Formula & Symmetry & Case & experimental value & Method & Average volume per atom [Å3/atom] \\
\hline
AgPtY & Cmcm & - & - & PET-OMat-S (machine-learned potential) & 20.7 \\
AsIn$_3$P$_2$ & C222 & - & - & DFT-HSE06 & 26.6 \\
CdHg$_5$Te$_6$ & P3m1 & uniaxial strain ε = -1.6% along [0001] & - & DFT-HSE06 & 35.1 \\
Al$_3$Hf$_2$W & R$\bar{3}$m & - & - & SG4 & 17.2 \\
ZrTiNb4Mo6 & C2/m & - & - & DFT-r2SCAN & 16.8 \\
Au$_2$CuPt$_3$ & P$\bar{3}$m1 & - & - & DFT-PBEsol & 15.1 \\
2H-gallium(III) arsenide & - & under biaxial strain of -3% in the (11$\bar{2}$0) plane & unstrained GaAs (F-43m): volume 22.59 Å³/atom (diffraction) & DFT-HSE06 & 22.0 \\
AuCuK$_2$Se$_2$ & C2/m & - & - & DFT-PBEsol & 30.7 \\
Ge$_4$MoV & C2/m & - & - & DFT-HSE06 & 14.6 \\
Mo$_2$NZr & Cmmm & - & - & rMS-RPBEl & 14.7 \\
S$_5$SeTi$_2$Zr & P3m1 & - & - & optB88-vdW & 21.0 \\
CdHg3SSe2Te & Cm & - & - & PET-OMat-S (machine-learned potential) & 31.0 \\
CuRu$_3$V$_2$ & P4/mmm & - & - & DFT-HSE06 & 13.0 \\
ordered In$_{0.2}$Al$_{0.8}$Sb & I$\bar{4}$ & - & - & DFT (LDA) & 29.3 \\
AlCu$_3$Zn$_2$ & Cmmm & - & - & HSE03 & 13.1 \\
ordered InP$_{0.8}$As$_{0.2}$ & I$\bar{4}$m2 & - & - & GFN1-xTB (tight binding) & 26.9 \\